When Rb2ZnSeSO6 (R-3m, No. 166) is calculated with SevenNet-0 (machine-learned potential), the Voigt–Reuss–Hill shear modulus is 7.36 GPa, the VRH Young's modulus is 20.91 GPa, the elastic tensor component C11 is 74.00 GPa, the elastic tensor component C12 is 65.91 GPa, the elastic tensor component C13 is 19.24 GPa and the elastic tensor component C33 is 59.24 GPa.
We ran MACE-MPA-0 (machine-learned potential) on HfW2MoN4 (P-3m1, No. 164) and found that its Voigt–Reuss–Hill shear modulus is 163.2 GPa, its VRH Young's modulus is 424.4 GPa, its elastic tensor component C11 is 533.1 GPa, its elastic tensor component C12 is 257.7 GPa, its elastic tensor component C13 is 230.2 GPa and its elastic tensor component C33 is 704.8 GPa.
When TiVMoN3 (P3m1, No. 156) is calculated with SevenNet-0 (machine-learned potential), the Voigt–Reuss–Hill shear modulus is 65.74 GPa, the VRH Young's modulus is 185.6 GPa, the elastic tensor component C11 is 454.1 GPa, the elastic tensor component C12 is 325.6 GPa, the elastic tensor component C13 is 298.2 GPa and the elastic tensor component C33 is 402.7 GPa.
We ran MACE-MPA-0 (machine-learned potential) on Co5AgCu2 (Pm, No. 6) and found that its Voigt–Reuss–Hill shear modulus is 58.21 GPa and its VRH Young's modulus is 155.6 GPa.
We ran DFT (PBEsol) on Sc2AlN3 (Immm) and found that its Voigt–Reuss–Hill shear modulus is 159.3 GPa, its VRH Young's modulus is 385.7 GPa, its Poisson's ratio ν_H in the Hill approximation is 0.210, its polycrystalline longitudinal sound velocity is 10.10 km/s and its polycrystalline shear wave velocity is 6.114 km/s.
We ran PET-MAD-S 1.6 (machine-learned potential) on C3Si7 (R3m, No. 160) and found that its Voigt–Reuss–Hill shear modulus is 81.46 GPa, its VRH Young's modulus is 202.5 GPa, its elastic tensor component C11 is 210.5 GPa, its elastic tensor component C12 is 42.10 GPa, its elastic tensor component C13 is 98.98 GPa and its elastic tensor component C33 is 350.6 GPa.
When cubic cesium manganese fluoride is calculated with DFT (r2SCAN) (remark: not the ground state), the Voigt–Reuss–Hill shear modulus is 34.43 GPa, the VRH Young's modulus is 89.07 GPa, the elastic tensor component C11 is 114.9 GPa, the elastic tensor component C12 is 50.48 GPa, the elastic tensor component C44 is 35.98 GPa and the maximum spin magnetic moment on a single atom is 4.632 Bohr magnetons. In experiments on it, the ordered moment is 4.77 μB (for Mn, 10 K, neutron powder diffraction).
When NbTi5C2N2 (C2) is calculated with MACE-MPA-0 (machine-learned potential), the Voigt–Reuss–Hill shear modulus is 107.1 GPa, the VRH Young's modulus is 276.6 GPa, the Poisson's ratio ν_H in the Hill approximation is 0.291, the polycrystalline longitudinal sound velocity is 8.186 km/s, the polycrystalline shear wave velocity is 4.444 km/s and the θ_D from the mean sound velocity is 649.0 K.
We ran EAM (force field) on Cu (copper) and found that its Voigt–Reuss–Hill shear modulus is 46.16 GPa, its VRH Young's modulus is 124.7 GPa, its elastic tensor component C11 is 167.4 GPa, its elastic tensor component C12 is 124.5 GPa and its elastic tensor component C44 is 76.58 GPa. In experiments on it, the shear modulus is 46 GPa (99.90% pure), the Young's modulus is 124 GPa (bulk), the C11 is 168.7 GPa (fcc, 300 K, resonant ultrasound spectroscopy), the C12 is 121.4 GPa (cubic, single crystal, 298 K) and the C44 is 75.3 GPa.
We ran DFT (PBEsol) on ordered Ba0.5Sr0.5ZrO3 (Pmm2, No. 25) and found that its Voigt–Reuss–Hill shear modulus is 81.01 GPa, its VRH Young's modulus is 206.8 GPa, its Poisson's ratio ν_H in the Hill approximation is 0.277, its polycrystalline longitudinal sound velocity is 6.717 km/s and its polycrystalline shear wave velocity is 3.733 km/s.
When TiSiC2 (P63mc, No. 186) is calculated with PET-OMat-S (machine-learned potential), the Voigt–Reuss–Hill shear modulus is 79.77 GPa, the VRH Young's modulus is 208.4 GPa, the elastic tensor component C11 is 328.0 GPa, the elastic tensor component C12 is 107.0 GPa, the elastic tensor component C13 is 121.6 GPa and the elastic tensor component C33 is 264.2 GPa.
When ordered GeSe0.5S0.5 (P4/mmm, No. 123) is calculated with PET-OMat-S (machine-learned potential), the Voigt–Reuss–Hill shear modulus is 34.30 GPa, the VRH Young's modulus is 88.17 GPa, the elastic tensor component C11 is 110.9 GPa, the elastic tensor component C12 is 70.25 GPa, the elastic tensor component C13 is 23.40 GPa and the elastic tensor component C33 is 160.4 GPa.